First-principles data

Q: What does HSE06 give for CaRhN (No. 131) (remark: without LO-TO splitting)?
A: The highest Γ-point phonon frequency is 873 cm⁻¹.

Q: What does PBEsol give for scandium orthotantalate (No. 30)?
A: The V/N is 11.5 Å^3/atom.

Task: estimate the r²SCAN+SOC result for Mg2La2Cu2Si3Ge (No. 5).
Answer: D(E) averaged from about 0.2 eV below to about 0.2 eV above E_F 0.351 states/eV per atom

Q: What does BLYP give for cubic barium difluoride (initial structure: fluorite)?
A: The V/N is 20.9 Å^3/atom.
Experiment gives BaF2 (Fm-3m) a volume of 19.86 Å³/atom (diffraction).

Task: estimate the PET-OMat-S (machine-learned potential) result for RuPt2NiAl4 (No. 65).
Answer: formation energy -0.84 eV/atom

Q: What does vdW-DF-cx give for BaScMg2In2 (P-3m1)?
A: The V/N is 28.4 Å^3/atom.

Task: estimate the HSEsol result for Nb3As (No. 223) (remark: without LO-TO splitting).
Answer: highest Γ-point phonon frequency 286 cm⁻¹

Q: What does optB88-vdW give for LuZrTi2P2 (No. 107)?
A: The V/N is 17.1 Å^3/atom.

Task: estimate the PET-OMAD-S (machine-learned potential) result for GaAl5N5As (No. 8).
Answer: wavenumber of the lowest-lying optical phonon at the Brillouin zone centre (negative if imaginary) 108.1 cm⁻¹

Task: estimate the PBEsol result for SrCaO2 (No. 166) (biaxially strained by -3% in the (11-20) plane).
Answer: V/N 14.6 Å^3/atom

Q: What does rMS-RPBEl give for Cs3TeO4F (P-43m) (+3% biaxial strain in the (111) plane)?
A: The calculated band gap E_g is 3.56 eV.

Q: What does r2SCAN give for TiAg2 (No. 129)?
A: The D(E) averaged from about 0.2 eV below to about 0.2 eV above E_F is 0.514 states/eV per atom.

Task: estimate the r2SCAN result for Nb5In (No. 123) (remark: without LO-TO splitting).
Answer: highest Γ-point phonon frequency 220 cm⁻¹

Q: What does TASK give for LaAg4In (F-43m)?
A: The calculated band gap E_g is 0.38 eV.

Task: estimate the PET-OMat-S (machine-learned potential) result for TiZn3 (No. 194).
Answer: formation energy -0.21 eV/atom

Task: estimate the LDA result for LiAlS2 (P-4m2).
Answer: wavenumber of the lowest-lying optical phonon at the Brillouin zone centre (negative if imaginary) 132.3 cm⁻¹

Task: estimate the PET-OMat-S (machine-learned potential) result for dialuminum trisulfide (No. 9).
Answer: V/N 22.3 Å^3/atom

Q: What does HSE12 give for Mg4SSeTe2 (No. 156)?
A: The CBM effective mass is 0.24 m₀.

Q: What does r²SCAN+SOC give for Ba2HfSe4 (I4/mmm)?
A: The formation energy is -2.04 eV/atom.

Q: What does TPSSh give for Cu2HgSiSeS2Te (No. 8) (-1.5% uniaxial deformation along [100])?
A: The calculated minimum direct band gap is 1.013 eV.

Q: What does HSE06 give for CuHg2GaS4 (No. 82)?
A: The CBM effective mass is 0.12 m₀.

Q: What does r2SCAN give for Ag3Zn (No. 139)?
A: The wavenumber of the lowest-lying optical phonon at the Brillouin zone centre (negative if imaginary) is 89.38 cm⁻¹.

Task: estimate the v2-sregTM result for Ba2InO3F (No. 129) (ε_biax = +2% in the (001) plane, all other strains zero).
Answer: calculated band gap E_g 2.31 eV
Experiment gives unstrained Ba2InO3F (P4/nmm) a band gap of 4.28 eV (powder, diffuse reflectance).

Q: What does HSE06 give for HfIrPtAu (No. 47)?
A: The formation energy is -0.84 eV/atom.

Task: estimate the MS-B86bl result for TaTi2Ni6Al3 (No. 71).
Answer: D(E) averaged from about 0.4 eV below to about 0.4 eV above E_F 0.712 states/eV per atom

Q: What does r2SCAN give for RbSiH2 (No. 5) (biaxially strained by -1% in the (100) plane)?
A: The V/N is 23.9 Å^3/atom.

Task: estimate the PBEsol result for MgZn2S2Se (Imm2).
Answer: bulk modulus K 66 GPa

Q: What does r²SCAN+SOC give for Ta2SiGe (P2/m)?
A: The formation energy is -0.13 eV/atom.

Task: estimate the HSE06 result for Zn2Cd2SeS3 (P1).
Answer: formation energy -0.76 eV/atom

Task: estimate the r2SCAN result for InGa3P3Sb (Pm) (remark: doubtful: the gap is so narrow that the bands may be inverted).
Answer: harmonic average of the effective mass of holes over crystal directions 0.133 m₀

Task: estimate the r2SCAN result for InGaP2 (No. 31) (remark: without LO-TO splitting).
Answer: highest Γ-point phonon frequency 369 cm⁻¹
Experimentally, InGaP2 (alloy, F-43m) has a highest zone-centre phonon of 372 cm⁻¹ (infrared transmission).

Task: estimate the PBEsol+D3(BJ)-ATM result for RbKNa2Se2 (No. 99).
Answer: wavenumber of the lowest-lying optical phonon at the Brillouin zone centre (negative if imaginary) 71.09 cm⁻¹, mean clamped-ion dielectric constant 4.003, static refractive index n(0) averaged over directions 2.001 and extraordinary minus ordinary refractive index -0.005